DFT results

Ba2PbGeO6 (P21) / DFT-HSE06 (remark: doubtful: it includes the strain energy of another functional's geometry) / formation energy -2.0 eV per atom
CdZrIrNi (F$\bar{4}$3m) / DFT (LDA) / formation energy -0.4 eV per atom
LiRuF$_6$ (R$\bar{3}$) / DFT-r2SCAN / formation energy -2.3 eV per atom
KHfO$_3$ (C2/m) / MACE-MPA-0 (machine-learned potential) / formation energy -2.7 eV per atom
AgAs2Ba2Cu (P-6m2, No. 187) / r²SCAN+SOC / formation energy -0.9 eV per atom
Ba$_3$Mg$_2$Zn (P4/mmm) / AM05 / formation energy 0.0 eV per atom
ScBiSb$_2$Se$_2$Te$_4$ (Pm) / rVV10 / formation energy -0.5 eV per atom
V2CIn (P63/mmc) / mBEEF / formation energy -0.4 eV per atom
ordered Y$_3$MgAl$_{0.5}$In$_{1.5}$ (I4mm) / PET-MAD-S 1.6 (machine-learned potential) / formation energy -0.4 eV per atom
Pd$_3$Pt$_3$GeSi$_2$ (P$\bar{6}$) / DFT (LDA) (remark: doubtful: it includes the strain energy of another functional's geometry) / formation energy -0.7 eV per atom
ZnCdSn3O8 (Cm) / MACE-MPA-0 (machine-learned potential) / formation energy -1.6 eV per atom
Zn3SnS2Se2 (Cmmm) / DFT-r2SCAN / formation energy -0.5 eV per atom
Ta$_2$NbSn$_2$ (P4/mbm) / PET-OMAD-S (machine-learned potential) / formation energy 0.2 eV per atom
Zr$_2$Nb$_2$CN$_3$ (Cmmm) / DFT-HSE06 (remark: doubtful: it includes the strain energy of another functional's geometry) / formation energy -1.3 eV per atom
ordered In$_{0.25}$Ga$_{0.75}$P$_{0.5}$Sb$_{0.5}$ (C2) / MACE-MPA-0 (machine-learned potential) / formation energy -0.2 eV per atom
ScHfRuFe (F-43m) / AM05 / formation energy -0.4 eV per atom
SrAuZn$_2$Sn (I4mm) / LAK (remark: doubtful: it includes the strain energy of another functional's geometry) / formation energy -0.4 eV per atom
InSbSTe$_2$ (C2/m) / r²SCAN+D4 / formation energy -0.4 eV per atom
CaPdZnGe (R3m) / DFT-r2SCAN / formation energy -0.6 eV per atom
Ca$_2$RuPt$_3$ (R$\bar{3}$m) / DFT-HSE06 / formation energy -0.7 eV per atom
KLaGe2O6 (Imm2) / DFT-r2SCAN / formation energy -2.3 eV per atom
KLi2Cu3P2 (R-3m) / r²SCAN+rVV10 / formation energy -0.4 eV per atom
HfMo2NbN4 (Pmm2) / r²SCAN+rVV10 (remark: doubtful: it includes the strain energy of another functional's geometry) / formation energy -1.1 eV per atom
CdO (cadmium oxide) (F$\bar{4}$3m) / DFT-HSE06 (remark: doubtful: it includes the strain energy of another functional's geometry) / formation energy -1.0 eV per atom [expt.: CdO (monteponite, Fm-3m): formation enthalpy = -258.2 kJ/mol]
TiCu (Pmma) / DFT-HSE06 (remark: doubtful) / formation energy -0.1 eV per atom [expt.: TiCu (P4/nmm): formation enthalpy = -22.25 kJ/mol (calorimetry)]
Ta$_5$C$_2$Ge$_2$Sn (R3m) / DFT (LDA) (remark: doubtful: it includes the strain energy of another functional's geometry) / formation energy 0.3 eV per atom
AgLiIn2Se4 (I-4) / MS2 (remark: doubtful: it includes the strain energy of another functional's geometry) / formation energy -0.6 eV per atom
TaPt$_2$Se$_4$Te$_2$ (C2/m) / rev-vdW-DF2 (remark: doubtful: it includes the strain energy of another functional's geometry) / formation energy -0.3 eV per atom
Sn$_7$Ge$_4$Si (P3m1) / PET-OMat-S (machine-learned potential) / formation energy 0.1 eV per atom
Pt$_2$Ag$_3$ (R$\bar{3}$m) / AM05 (remark: doubtful: it includes the strain energy of another functional's geometry) / formation energy 0.0 eV per atom
ordered In$_{0.5}$Ga$_{0.5}$Sb (Cm) / MACE-MPA-0 (machine-learned potential) / formation energy -0.1 eV per atom
Ta$_2$V$_3$W (R$\bar{3}$m) / revTPSS / formation energy -0.1 eV per atom